Computed values

compound	space group	system	theory	remark	result	measured
rhombohedral ordered In₀.₂Ga₀.₈As₀.₂Sb₀.₈	R3m, rhombohedral	-	GGA-PBE	-	formation energy from the elements -0.2 eV/atom	-
CsGeBr2I	Amm2	-	HSE06@PBE	-	calculated band-gap energy 1.3 eV	-
tetragonal ordered Zr₀.₅Ti₀.₅O₂	P4̄m2, tetragonal	at 5 GPa	DFT-LDA	-	volume per atom 10 Å3/atom	-
orthorhombic lanthanum chromium germanide LaCrGe₂	Cmcm, orthorhombic	-	GGA-PBEsol	-	net magnetization 0.8 μB per atom	-
hexagonal intermetallic AgAu₄Al	P6̄m2, hexagonal	on the lattice of AgAu4In	revTPSS	-	electronic density of states near the Fermi level (within about 0.2 eV) 0.295 states/eV per atom	-
orthorhombic PdS₂	-	-	rVV10	-	electronic density of states near the Fermi level (within about 0.4 eV) 0.167 states/eV per atom	-
WMoO6	Pmma	-	GGA-PBE	-	calculated band-gap energy 0.2 eV	-
BaYMnO4	Pnma	-	r²SCAN	-	net magnetization 0.0 μB per atom	-
fcc Ni	-	-	AM05	-	volume per atom 10 Å3/atom	volume = 10.94 Å³/atom (293 K, diffraction)
half-Heusler TiNiGe	F-43m	-	DFT-LDA	-	hole effective mass m_h* harmonically averaged over directions 0.906 m₀; arithmetic mean of the Voigt and Reuss shear moduli 91.63 GPa; Young's modulus (Voigt–Reuss–Hill average) 232.4 GPa; C11 278.8 GPa; C12 111.6 GPa	-
orthorhombic magnesium zinc selenide MgZn₂Se₃	Imm2, orthorhombic	-	GGA-PBEsol	-	transverse elastic wave velocity in the polycrystal 2.203 km s⁻¹; Debye characteristic temperature from elastic data 256.3 K	-
cubic PbZrO₃	-	-	GGA-PBEsol	-	volume per atom 14 Å3/atom	PbZrO3 (Pbam): volume = 14.27 Å³/atom (100 K, diffraction)
trigonal magnesium cadmium zinc sulfide MgCdZnS₃	P3m1, trigonal	-	GGA-PBEsol	-	total (electronic + ionic) dielectric constant 9	-
hexagonal ordered Ta₀.₅Nb₀.₅WS₂Se₂	P6̄m2, hexagonal	-0.8% biaxial strain in the (0001) plane	WC	doubtful: it includes the strain energy of another functional's geometry	E_strained − E_unstrained 3.492 meV per atom	-
24R-SiC	-	-	GGA-PBEsol	-	lattice parameter a 3.081 Å; lattice parameter c 60.44 Å; density 3.216 g/cc; avg. NN distance r_NN 1.887 Å; shortest Si nearest-neighbor distance 1.886 Å	a = 3.079, c = 67.996 Å (27R); SiC (6H, P63mc): density = 3.22 g/cm³ (ceramic, commercial pressure-densified, proprietary additives)
LaZn3Si2	P6/mmm	-	PET-MAD-S 1.6 (machine-learned potential)	-	bulk modulus K 85 GPa	-